Simulation summary

At the rMGGAC level, SrLa2HfO6 (R3) shows a theoretical direct gap Eg,dir of 5.311 eV.
According to r2SCAN+D3(BJ)-ATM+SOC, AuAg (No. 166) has an atomic volume of 17.1 Å³/atom.
According to DFT (PBEsol), La2PdSi3 (No. 25) has a bulk modulus of 97 GPa.
According to rigid-ion Morse (force field), Zn6SnO8 (No. 225) has an atomic volume of 10.2 Å³/atom.
At the SevenNet-0 (machine-learned potential) level, Zn5S2SeTe2 (No. 8) ((001) in-plane biaxial strain of +2%) (remark: without LO-TO splitting) shows a maximum zone-center phonon frequency (no LO-TO splitting) of 252 cm⁻¹.
At the SevenNet-l3i5 (machine-learned potential) level, YNi2Cu4 (No. 139) shows an atomic volume of 13.8 Å³/atom.
At the DFT (PBEsol) level, TbRu2B2 (No. 139) shows a volumetric mass density of 9.171 g/cm3, an average nearest-neighbor distance of 2.293 Å, an a-axis lattice constant of 3.884 Å, a lattice constant c of 9.186 Å and a mean bond length between the Ru site and its 4 nearest neighbours of 2.114 Å.
According to HSE06 hybrid DFT, In5Cu (P-3m1) has a theoretical energy gap of 0.00 eV.
According to vdW-DF2, Hf2N2Se (P-3m1) has an atomic volume of 16.1 Å³/atom.
At the DFT (PBEsol) level, CsIn4Br5 (No. 87) shows an E_form of -0.91 eV per atom.
At the r2SCAN meta-GGA level, Mg4YSc3Ir2 (No. 38) ((010) in-plane biaxial strain of -0.75%) shows an energy difference ΔE with respect to the unstrained lattice of 0.425 meV atom⁻¹ and an average in-plane stress (tensile positive) of -0.469 GPa.
According to r2SCAN meta-GGA, Sc5GaN6 (No. 10) has an effective mass of electrons of 0.28 m0.
According to HSE06 hybrid DFT, ZrAg5 (No. 123) has a theoretical energy gap of 0.00 eV.
According to MACE-MPA-0 (machine-learned potential), AuAsTe4 (C2/m) (-0.75% uniaxial strain along [100]) (remark: without LO-TO splitting) has a maximum zone-center phonon frequency (no LO-TO splitting) of 145 cm⁻¹.
According to WC, Au4ZnGe2 (P4/mmm) has a theoretical energy gap of 0.00 eV.
At the mBEEF level, HgIn2Te3Se (No. 8) shows an atomic volume of 35.3 Å³/atom.
At the MACE-MPA-0 (machine-learned potential) level, BeZnSn2As4 (No. 121) shows an E_form of -0.18 eV per atom.
At the r2SCAN meta-GGA level, Ta2C (R-3m) (on the lattice of Zr2C) shows a N(E) within ~0.2 eV of EF of 0.528 states/eV per atom, a ⟨vF⟩ of 2.823 10⁵ m/s, a Drude plasma energy ħω_p averaged over directions of 2.283 eV, an ab-plane unscreened plasma frequency of 2.241 eV, a direction-averaged resistivity scaling figure of merit (ρ0λ) of 26.88 10⁻¹⁶ Ω m² and a basal-plane resistivity scaling figure of merit (ρ0λ) of 31.36 10⁻¹⁶ Ω m².
At the DFT (PBEsol) level, Ba2RuSnO6 (No. 123) shows a N(E) within ~0.2 eV of EF of 0.432 states/eV per atom, a G_Hill of 92.73 GPa, a Hill-averaged Young's modulus of 233.2 GPa, an elastic stiffness c11 of 283.6 GPa, an elastic stiffness c12 of 111.1 GPa and an elastic stiffness c13 of 90.87 GPa.
At the PBEsol+D3(BJ) level, Ag2ZnCl4 (No. 82) shows a mean high-frequency relative permittivity of 3.519, a direction-averaged n(0) of 1.876 and a birefringence Δn (ne − no) of -0.039.
According to DFT-LDA, CaAg2S2 (No. 164) has a hole eff. mass (directional harmonic avg.) of 0.345 m0, a G_Hill of 32.23 GPa, a Hill-averaged Young's modulus of 85.19 GPa, an elastic stiffness c11 of 126.5 GPa and an elastic stiffness c12 of 62.47 GPa.
According to DFT-LDA, TeAsBr (No. 156) (remark: without LO-TO splitting) has a maximum zone-center phonon frequency (no LO-TO splitting) of 234 cm⁻¹.
At the PET-OMAD-S (machine-learned potential) level, c-BN ((111) in-plane biaxial strain of +0.5%) shows an atomic volume of 5.9 Å³/atom. Experiment gives unstrained BN (F-43m) a volume of 5.91 Å³/atom (diffraction).
According to HSE12s+SOC, Cs2RbPF6 (No. 225) has a lowest ω_opt(Γ) (< 0 if imaginary) of -267.2 cm⁻¹.
At the DFT (PBEsol) level, HfSe (P-6m2) shows an atomic volume of 18.7 Å³/atom.
According to HISS, La7In (No. 225) has an atomic volume of 36.3 Å³/atom.
At the rVV10 level, Zr2SnSe5Te (No. 8) shows an E_form of -0.89 eV per atom.
At the DFT (PBEsol) level, Ba4PI2Br3 (No. 8) shows an effective mass of electrons of 0.53 m0.
At the PET-OMAD-S (machine-learned potential) level, HfTiWSi6 (No. 3) shows a lowest ω_opt(Γ) (< 0 if imaginary) of 113.6 cm⁻¹.
At the HSE06 hybrid DFT level, Na3BiSe4 (No. 65) (remark: doubtful) shows a N(E) within ~0.2 eV of EF of 0.329 states/eV per atom.
According to DFT (PBEsol), VRh2Ga (No. 225) has an atomic volume of 13.5 Å³/atom.
According to DFT (PBEsol), RbNa2As (No. 225) has a bulk modulus of 22 GPa.